Computed values

Ge9Si7 in Pm, no. 6, -1.2% biaxial strain parallel to (100) by CHGNet 0.3.0 (machine-learned potential) => average volume per atom 22.2 Å³/atom
Sn5Ge4Si in Cm, +2% uniaxial strain along [010] by revTPSS => average volume per atom 28.6 Å³/atom
theta-TaN in P-6m2, no. 187, -1.5% biaxial strain parallel to (0001) by DFT (LDA) => average volume per atom 10.2 Å³/atom; vs experiment: unstrained TaN (P-6m2): volume 10.78 Å³/atom (diffraction)
SnC in P63mc, no. 186, P = 8 GPa by DFT-PBEsol => average volume per atom 15.1 Å³/atom